Simulation summary

1. stishovite (O2Si), at p = 2.5 GPa: DFT-PBE theoretical minimum vertical band gap 5.250 eV [lab value: O2Si (P42/mnm) at ambient pressure: optical gap = 8.75 eV (single crystal, 290 K, optical absorption threshold)]
2. trigonal ordered Cd0.5Hg0.5Se (P3m1): r2SCAN+D4 (remark: doubtful: the gap is so narrow that the bands may be crossed or inverted) theoretical minimum vertical band gap 0.092 eV
3. BaPbTi2S6 (P4/mmm): DFT-PBEsol E_f -1.3 eV atom⁻¹
4. rhombohedral ClF3Sr2 (R3m): DFT-PBE E_f -3.5 eV atom⁻¹
5. cubic O3PbTi (Pm-3m): DFT-r2SCAN (remark: without LO-TO splitting) top zone-centre optical mode 491 cm-1 [lab value: O3PbTi (tetragonal perovskite, P4mm): highest zone-centre phonon = 626.8 cm⁻¹ (ceramic, 300 K, unpolarised Raman)]
6. trigonal NaO4RbSe (P-3m1): MACE-MPA-0+D3(BJ) (machine-learned potential) (remark: without LO-TO splitting) top zone-centre optical mode 889 cm-1
7. tetragonal GeSi3VW (P4mm): DFT-PBEsol ρ_calc 8.077 g/cm³, mean nearest-neighbour distance 2.549 Å, lattice parameter along the a axis 3.193 Å, c-axis length 7.896 Å, average nearest-neighbor distance at the 10-coordinate V site 2.577 Å
8. SSeZr, sheet, both in-plane lattice constants changed by -1.6%: vdW-DF-C09 (remark: doubtful) CBM depth below vacuum 5.2 eV
9. Hf2S6Zr, sheet, both in-plane lattice constants changed by -1%: DFT-PBE (remark: doubtful) average electron effective mass 0.42 m₀
10. orthorhombic GeO6Si2 (C222), under uniaxial strain of -1% in the [100] direction: PBE0@PBE theoretical bandgap energy 7.3 eV
11. IrPdNi2Si2Ge2 (Pm): PET-OMat-S (machine-learned potential) E_f -0.4 eV atom⁻¹
12. Mo4SeTe7 (Pm): rVV10 ρ_calc 7.229 g/cm³, mean nearest-neighbour distance 2.717 Å, lattice parameter along the a axis 6.176 Å, unit-cell parameter b 3.567 Å, c-axis length 14.14 Å, angle between the a and c axes of the conventional cell 90.04 deg
13. SnGe3S2Se2 (Pm): GW (G0W0@PBE) theoretical minimum vertical band gap 1.394 eV
14. CuPt-ordered InAs0.5Sb0.5: PBEsol+D3(BJ) (remark: doubtful) near-Fermi-level density of states (DOS, window half-width ≈ 0.2 eV) 0.027 states/eV per atom
15. tetragonal BiIn (P4/nmm): DFT-PBEsol near-Fermi-level density of states (DOS, window half-width ≈ 0.2 eV) 0.293 states/eV per atom, average Fermi velocity 6.447 10⁵ m/s
16. orthorhombic N3Nb2Zr (Immm), +2% (001) biaxial strain, out-of-plane dimension fixed: DFT-r2SCAN near-Fermi-level density of states (DOS, window half-width ≈ 0.2 eV) 0.339 states/eV per atom, strain energy 18.24 meV atom⁻¹, average of the two in-plane principal stresses (tension taken as positive) 12.74 GPa